DFT results

| crystal | symmetry | system | theory | remark | result | measured |
|---|---|---|---|---|---|---|
| CaNi4Sb2 | P42/mnm | (100) surface, 11.3 Å film | HSE06 hybrid DFT | doubtful: it includes the strain energy of another functional's geometry | surface energy 0.83 J/m2 | - |
| BaZrSiO₅ | C2/c | - | optB88-vdW | - | calculated widest gap near the Fermi level 3.986 eV; calculated gap between filled and empty levels 3.986 eV | - |
| Sc₂TiO₅ | Cmcm | (001) surface plane, film thickness 15.0 Å | r2SCAN+D3(BJ) | - | ionization potential 7.57 eV | - |
| ordered GaTe₀.₅S₀.₅ | - | freestanding sheet | r2SCAN meta-GGA | - | electron effective mass 0.23 m_e | - |
| Hf5Sb4 | I4/m | - | PET-MAD-S 1.6 (machine-learned potential) | - | formation energy -0.52 eV/atom | - |
| Ni₃Si | Pm3̄m | substitutional Au on the Si site (Au_Si), doped with 25% gold | SCAN+rVV10 | - | density of states within about 0.4 eV of the Fermi level 0.780 states/eV per atom; spin polarisation near the Fermi level -36.51 %; net spin moment of the cell 2.646 μB; largest spin moment on one atom 0.240 μB | - |
| MgTeMoO₆ | - | substitutional Ta on the Mo site (Ta_Mo) in a sheet, substitution level 1/4 | GGA-PBEsol | doubtful: the cell isn't fully relaxed | calculated widest gap near the Fermi level 2.412 eV; calculated gap between filled and empty levels 0.000 eV | - |
| BaZn₂Sb₂ | P4/nmm | (100) surface plane, film thickness 5.0 Å | PET-OMat-S (machine-learned potential) | - | surface energy 0.30 J/m2 | - |
| Ba₂ScTaO₆ | Amm2 | neutral Sc-on-Ba antisite (Sc_Ba), 30-atom supercell, referenced to the pure elements | HSE06 hybrid DFT | doubtful: it includes the strain energy of another functional's geometry | formation energy 0.78 eV | - |
| CaNi₄Si₆ | I4̄2m | - | HSE06 hybrid DFT | doubtful: it includes the strain energy of another functional's geometry | formation energy -0.37 eV/atom | - |
| Sb2SeTe2 | C2/m | - | PET-OMAD-S+D3(BJ) (machine-learned potential) | - | volume 28.1 Å³/atom | Sb2SeTe2 (R-3m): volume = 30.32 Å³/atom (302 K, diffraction) |
| LiNd₂O₃H | Immm | - | TASK | - | magnetic moment 0.86 μB/atom | - |
| Tl₃In₂I₅ | C2/m | neutral interstitial I (Iᵢ), 30-atom supercell, referenced to the pure elements | GGA-PBEsol | - | formation energy 0.28 eV | - |
| RhNi₂Zn₃ | P4/mmm | (101) surface plane, film thickness 8.3 Å | r2SCAN meta-GGA | - | mean distance to the nearest neighbour 2.442 Å; distance between the film's outermost nuclei 7.130 Å; shortest distance between two atoms 2.348 Å | - |
| ordered Ag₂S₀.₅Se₀.₅ | P4mm | substitutional Cu on the Ag site (Cu_Ag), substitution level 1/16 | r2SCAN meta-GGA | - | lattice constant a 5.787 Å; lattice constant c 4.174 Å; mean distance from the doped site to its 6 nearest neighbours 2.625 Å; change in volume per atom -1.125 % | - |
| Ba₃Ru₂ZnO₉ | P3̄m1 | - | WC | doubtful: the average over energy may be far from the value at the Fermi level itself, and can even change the other way | density of states within about 0.4 eV of the Fermi level 0.620 states/eV per atom | - |
| TaNb4C5 | R-3m | neutral Nb vacancy (site 2 of 2), 40-atom cell | r2SCAN meta-GGA | - | mean outward shift of the defect site's first shell of neighbours 0.044 Å; largest shift of a host atom 0.099 Å | - |
| ScPtIn₂ | Cmcm | (001) surface plane, film thickness 7.6 Å | HSEsol | - | work function 4.00 eV | - |
| Y₂PtTe | - | thin (112̄0)-oriented layer, approximately 10 Å thick, indexed in the ordered unit cell, with Sn on the outermost Pt sites | DFT-LDA | - | work function 3.74 eV | - |
| MgTl₂SnTe₄ | I4̄2m | substitutional Sb on the Sn site (Sb_Sn), substitution level 1/4 | HSE06 hybrid DFT | doubtful | calculated gap between filled and empty levels 0.189 eV | - |
| Ta3Mo4 | R-3m | (10-11) surface, 11.4 Å film | HISS | - | work function 3.82 eV | - |
| Mg2BrI3 | Pm | neutral O interstitial, 24-atom cell, from the pure elements | rVV10 | - | formation energy -0.88 eV | - |
| NaMnBi | P4/nmm | Ge substituting for Bi, 1 in 8 | MS-B86bl | doubtful: it includes the strain energy of another functional's geometry | substitution energy 0.69 eV | - |
| NiV2F12 | P-1 | - | HSE06 hybrid DFT | - | calculated band gap 3.28 eV | - |